Formula & Space group & System & Method & Remark & Formation enthalpy [eV/atom] & measured \\
\hline
TiHf₂SiC₄ & P3m1, No. 156 & - & vdW-DF3-opt1 & doubtful: it includes the strain energy of another functional's geometry & -0.19 & - \\
Mo₃VB₄ & Pm, No. 6 & - & DFT-PBEsol & - & -0.63 & - \\
scheelite-type lithium scandium tetrafluoride & - & - & DFT-r2SCAN & - & -3.91 & - \\
PdRh₂Si₂ & P4/mbm, No. 127 & - & N12 & doubtful: it includes the strain energy of another functional's geometry & -0.90 & - \\
Ti2N & P-31m & - & DFT (LDA) & doubtful: it includes the strain energy of another functional's geometry & -1.61 & Ti2N (P42/mnm): formation enthalpy -397.4 kJ/mol (handbook value quoted as experimental) \\
In₈AuAg₃ & P422, No. 89 & - & DFT-HSE06 & - & -0.09 & - \\
Al₆NiCo & R3m, No. 160 & - & MACE-MPA-0 (machine-learned potential) & - & -0.06 & - \\
Cs2CuAuCl6 & I4/mmm & - & r2SCAN+SOC & - & -1.35 & - \\
Rh₃W & Pmmn, No. 59 & - & PET-OMat-S (machine-learned potential) & - & -0.27 & - \\
NbZrHf₂N₃ & R3m, No. 160 & - & r2SCAN+rVV10+SOC & - & -1.49 & - \\
Sr₅Sb₄O₁₅ & P-3m1, No. 164 & - & DFT (LDA) & doubtful: it includes the strain energy of another functional's geometry & -2.45 & - \\
CdPb₄Te₂S₃ & Immm, No. 71 & - & DFT-HSE06 & - & -0.47 & - \\
AgYSSe & P2₁, No. 4 & - & DFT-HSE06 & - & -1.49 & - \\
Pd₆Ca₂Sb₃ & P-62m, No. 189 & - & DFT-PBEsol & - & -0.62 & - \\
GaIn₅TeSe₅ & Cm, No. 8 & two-dimensional crystal, 1 layer & rVV10 & - & -0.37 & - \\
HfNbTa₂O₈ & Pmmm, No. 47 & - & SevenNet-0 (machine-learned potential) & - & -2.80 & - \\
Mg₆Si₃Ge & Amm2, No. 38 & - & DFT-PBEsol & - & -0.11 & - \\
GaOs₃Co & Cm, No. 8 & - & DFT-PBEsol & - & 0.15 & - \\
ZnMgSi₂Sb₂As₂ & C2, No. 5 & - & DFT (LDA) & - & -0.04 & - \\
ZnBeGe₂As₄ & I-42m, No. 121 & - & r2SCAN+SOC & doubtful: it includes the strain energy of another functional's geometry & -0.23 & - \\
Rh₆Ti₂B & Fm-3m, No. 225 & - & DFT-r2SCAN & - & -0.73 & - \\
Mo₅Nb₄Ta & P4/mmm, No. 123 & - & DFT-r2SCAN & - & -0.15 & - \\
Cd2Sn2Bi3Sb & C2 & - & DFT-PBEsol & - & 0.09 & - \\
GaCoFeRu & F-43m, No. 216 & - & rSCAN & - & -0.23 & - \\